Calculated properties

## chalcostibite copper antimony disulfide
PBE0 results
formation energy from the elements: -0.32 eV/atom
measured: formation enthalpy -127 kJ/mol (at 298 K, by electromotive force measurements)

## molybdenum pentafluoride [C2/m, No. 12]
r²SCAN results
calculated direct gap Eg^dir: 0.78 eV

## magnesium aluminum oxide spinel
r2SCAN+D4 results
remark: the highest of several
LO phonon frequency at Γ: 861 cm^-1

## cesium silver bismuth chloride double perovskite
revTPSS results
B0: 25 GPa

## NaBaP3O9 [P212121]
BLYP results
cell volume per atom: 15.3 Å³ per atom
measured: volume 14.02 Å³/atom (diffraction)

## rocksalt dysprosium arsenide
GGA-PBE results
cell volume per atom: 24.6 Å³ per atom
measured: volume 24.14 Å³/atom (diffraction)

## zinc telluride [F4̄3m, No. 216]
rVV10 results
a-axis lattice constant: 6.205 angstrom
measured: a = 6.1 Å (300 K)

## graphite (carbon) [P6₃/mmc, No. 194]
RPBE results
remark: it relaxed far from the starting structure
a-axis lattice constant: 2.477 angstrom
c: 9.804 angstrom
measured: a = 2.464, c = 6.736 Å (graphite 2H)